Within r²SCAN, Au5Sr (space group P6/mmm, hexagonal) (cell parameters taken from SrPt5) (remark: without LO-TO splitting) is found to have a highest optical phonon frequency at Γ of 230 cm⁻¹.
Within LDA, As2In4NP (space group P-42m, tetragonal) (remark: without LO-TO splitting) is found to have a highest optical phonon frequency at Γ of 433 cm⁻¹.
Al (space group Cmcm, orthorhombic) was studied in GGA-PBEsol (remark: without LO-TO splitting), where its highest optical phonon frequency at Γ equals 343 cm⁻¹.
CoRuTa (space group P6_3/mmc, hexagonal) ([0001] axis strained uniaxially by +1.5%) was studied in r²SCAN (remark: without LO-TO splitting), where its highest optical phonon frequency at Γ equals 259 cm⁻¹.
3R-S2W (space group R3m, rhombohedral) was studied in HSE06+D3 (remark: without LO-TO splitting), where its highest optical phonon frequency at Γ equals 457 cm⁻¹. In the lab, S2W (P63/mmc) shows a highest zone-centre phonon of 438 cm⁻¹ (at 300 K, by infrared reflectance, on a pressed pellet).
Within r²SCAN+D3(BJ), Ti4SnGeAs2Te4 (space group I-42m) (at 6 GPa) (remark: without LO-TO splitting) is found to have a highest optical phonon frequency at Γ of 300 cm⁻¹.
Within AM05, AsNa2Rb (space group Fm-3m, cubic) (remark: without LO-TO splitting) is found to have a highest optical phonon frequency at Γ of 145 cm⁻¹.
Ag3Zn (space group I4/mmm, tetragonal) was studied in HSE06 (remark: without LO-TO splitting), where its highest optical phonon frequency at Γ equals 161 cm⁻¹.
Within LDA, MgAg2SiS4 (space group I-42m) (at 2 GPa) (remark: without LO-TO splitting) is found to have a highest optical phonon frequency at Γ of 515 cm⁻¹.
Within r²SCAN, Ba2O6SeZn (space group Fm-3m, cubic) (+2.4% (001) biaxial strain) (remark: without LO-TO splitting) is found to have a highest optical phonon frequency at Γ of 641 cm⁻¹.
Within r²SCAN, GePt2SnTi2 (space group R3m, rhombohedral) (remark: without LO-TO splitting) is found to have a highest optical phonon frequency at Γ of 293 cm⁻¹.
Within r²SCAN, ilmenite-type O3TiZn (space group R-3, rhombohedral) (remark: without LO-TO splitting) is found to have a highest optical phonon frequency at Γ of 705 cm⁻¹.
Within HSE06, Ba2PtGa (space group R3m) (remark: without LO-TO splitting) is found to have a highest optical phonon frequency at Γ of 161 cm⁻¹.
Within MACE-MPA-0 (machine-learned potential), Au2Pt3 (space group R-3m, rhombohedral) (under +1.5% shear between [11-20] and [0001]) (remark: without LO-TO splitting) is found to have a highest optical phonon frequency at Γ of 152 cm⁻¹.
Within HSE06, MgCdSn2P2As2 (space group P1) (+1.5% uniaxial strain along [100]) (remark: without LO-TO splitting) is found to have a highest optical phonon frequency at Γ of 351 cm⁻¹.
Within PET-MAD-S 1.6 (machine-learned potential), ordered HgSe0.5Te0.5 (space group R3m, rhombohedral) (cell parameters taken from Cd2SeTe) (remark: without LO-TO splitting) is found to have a highest optical phonon frequency at Γ of 175 cm⁻¹.
Within PET-MAD-S 1.6 (machine-learned potential), Hf2N3W (space group Immm, orthorhombic) (remark: without LO-TO splitting) is found to have a highest optical phonon frequency at Γ of 514 cm⁻¹.
Within SG4, Al3Bi2GaP2 (space group R3m, rhombohedral) (+0.75% (0001) biaxial strain) (remark: without LO-TO splitting) is found to have a highest optical phonon frequency at Γ of 417 cm⁻¹.
Within GGA-PBEsol, Cd3SnTe4 (space group I-42m) (remark: without LO-TO splitting) is found to have a highest optical phonon frequency at Γ of 145 cm⁻¹.
Within rVV10, SeSn (space group Fmm2, orthorhombic) (remark: without LO-TO splitting) is found to have a highest optical phonon frequency at Γ of 156 cm⁻¹.
In3Te2W (space group I4/mmm, tetragonal) was studied in GGA-PBEsol (remark: without LO-TO splitting), where its highest optical phonon frequency at Γ equals 237 cm⁻¹.
Al2Cu3Ni (space group P-3m1, trigonal) was studied in r²SCAN (remark: without LO-TO splitting), where its highest optical phonon frequency at Γ equals 319 cm⁻¹.
CuGeP2 (space group I-42d, tetragonal) (-1% (001) biaxial strain) was studied in PET-OMat-S (machine-learned potential) (remark: without LO-TO splitting), where its highest optical phonon frequency at Γ equals 346 cm⁻¹.
Al2In2NP3 (space group Pmm2, orthorhombic) ([010] axis strained uniaxially by -3%) was studied in GFN1-xTB (tight binding) (remark: without LO-TO splitting), where its highest optical phonon frequency at Γ equals 469 cm⁻¹.